DFT results

Compound  Symmetry  Case  Theory  Remark  Result  measured
BeCd2O3  Imm2, no. 44  -  MACE-MPA-0 (machine-learned potential)  -  Hill shear modulus 39.55 GPa; VRH Young's modulus 106.8 GPa  -
MgGeSSe  R3m, no. 160  -  revPBE  -  calculated bandgap energy 1.06 eV  -
TiTa2IrCo8  Cm, no. 8  -  PET-OMat-S (machine-learned potential)  -  lowest Γ-point phonon frequency excluding acoustic modes (imaginary reported as negative) 89.26 1/cm  -
Ca5Ga2As6  Pbam, no. 55  +2.4% biaxial strain parallel to (100)  PET-OMAD-S (machine-learned potential)  -  atomic volume 24.1 Å³ per atom  unstrained Ca5Ga2As6 (Pbam): volume = 23.90 Å³/atom (diffraction)
selenium monosulfide (SeS)  C2, no. 5  C2 ordering, 33% unlike pairs  optB86b-vdW  doubtful: it includes the strain energy of another functional's geometry  ΔEf -0.04 eV per atom  -
ordered W0.75Mo0.25Te2  P-6m2, no. 187  -  rev-vdW-DF2  -  atomic volume 25.4 Å³ per atom  -
HfZr2TiSi8  Cm, no. 8  -  GGA-PBE  -  electronic DOS in a window of about ±0.4 eV centered on the Fermi energy 0.264 states/eV per atom  -
CrOI  -  atomically thin sheet  GGA-PBE  not the ground state; doubtful: the gap is so narrow that the bands may be inverted  directionally averaged hole effective mass (harmonic mean) 0.473 mₑ  -
ordered W0.5Mo0.5O3  Pmm2, no. 25  -  r²SCAN  doubtful: it includes the strain energy of another functional's geometry  ΔEf -2.17 eV per atom  -
Sc2YGa3N6  Pm  -  GGA-PBEsol  -  ρ 5.991 g/cm³; ⟨dNN⟩ 2.119 Å; lattice constant a 5.515 Å; lattice constant b 3.137 Å; lattice constant c 7.563 Å; conventional unit-cell parameter β 91.14 °  -
Li2BiSbS4  Pmma, no. 51  -  GGA-PBE  -  longest center-to-vertex distance in the Bi coordination polyhedron 2.877 Å  -
TaNb2N3  P-6m2  +3% biaxial strain in the (0001) plane  revTPSS  -  electronic DOS in a window of about ±0.2 eV centered on the Fermi energy 0.112 states/eV per atom; ΔE vs. the undeformed cell 43.52 meV per atom; avg. in-plane stress (+ = tension) 20.24 GPa  -
GaAl2P3  Cmc2_1, no. 36  Cmc21 ordering, 56% unlike pairs  GFN1-xTB (tight binding)  -  E − E(Cm ordering) -4.844 meV per atom  -
ordered Si0.5Sn0.5  Fm-3m, no. 225  -0.75% biaxial strain parallel to (001)  GGA-PBE  -  calculated bandgap energy 0.00 eV  -
HfZrTi2S8  P3m1  -  r²SCAN  -  calculated minimum direct band gap 0.528 eV  -
Pb5SSeTe3  I4mm, no. 107  +1.6% strain along [001], no Poisson relaxation  LDA  -  ΔE vs. the undeformed cell 1.999 meV per atom; σ (uniaxial, tension positive) 1.210 GPa  -
magnesium ditantalate (MgTa2O6)  P4_2/mnm, no. 136  -  GGA-PBE  -  calculated minimum direct band gap 2.919 eV  optical gap = 4.28 eV (at an unstated temperature, from the absorption edge in transmission, on a single crystal)
ordered Ta0.5Nb0.5N  P2/m, no. 10  3 GPa  PET-OMAD-S (machine-learned potential)  -  atomic volume 10.4 Å³ per atom  -
Ba2SrZr3O9  P4/mmm, no. 123  -  r²SCAN  -  calculated minimum direct band gap 4.041 eV  -
LiMgAuSn  F-43m, no. 216  -  LDA  doubtful  average electron speed at the Fermi level 7.854 10⁵ m/s  -
Cu5ZnO6  Amm2, no. 38  -  r²SCAN  -  electronic DOS in a window of about ±0.4 eV centered on the Fermi energy 0.475 states/eV per atom  -
MgCuW2O8  P2, no. 3  -  PET-OMat-S (machine-learned potential)  -  atomic volume 11.4 Å³ per atom  -
Cd3STe2  Cm, no. 8  +2.4% biaxial strain parallel to (001)  r²SCAN+rVV10  -  effective mass of electrons 0.09 mₑ  -
B6N5P  R3, no. 146  -1.2% biaxial strain parallel to (0001)  HSE06@PBE  -  calculated bandgap energy 4.67 eV  -
YGaAl2N4  P-42m  +0.5% uniaxial strain along [001]  LAK  -  calculated minimum direct band gap 3.431 eV  -
Ti2Ta2NbVC6  Amm2, no. 38  ε_[001] = -4.5%, uniaxial  optB88-vdW  -  electronic DOS in a window of about ±0.4 eV centered on the Fermi energy 0.395 states/eV per atom  -
Zn8S4Se3Te  P3m1, no. 156  -  MACE-MPA-0 (machine-learned potential)  -  elastic stiffness constant C44 21.62 GPa; Voigt-Reuss-Hill Poisson ratio ν_VRH 0.307; longitudinal wave speed cL in a polycrystal 4.468 km/s; vt (polycrystal) 2.357 km/s; θD from the mean sound velocity 277.4 K  -
zinc-blende ZnSe  F-43m  +2% biaxial strain in the (111) plane, other dimensions held  SevenNet-0 (machine-learned potential)  -  ΔE vs. the undeformed cell 7.721 meV per atom; avg. in-plane stress (+ = tension) 2.494 GPa  -
TaMoS2Se2  P3m1  -  r²SCAN+rVV10  -  electronic DOS in a window of about ±0.4 eV centered on the Fermi energy 0.322 states/eV per atom  -
ordered Nb0.5Ta1.5Pt  Pmc2_1, no. 26  -  LDA  -  atomic volume 16.7 Å³ per atom  -
φ-AgIn2  I4/mcm  +1.6% biaxial strain in the (001) plane, other dimensions held  GGA-PBEsol  doubtful: the k-mesh, or the interpolation on it, may be too coarse  electronic DOS in a window of about ±0.2 eV centered on the Fermi energy 0.421 states/eV per atom  -
Zn4ZrSb2As2  P4/mmm, no. 123  -1.5% biaxial strain parallel to (001)  GGA-PBE  -  electronic DOS in a window of about ±0.2 eV centered on the Fermi energy 0.316 states/eV per atom; avg. in-plane stress (+ = tension) -1.778 GPa  -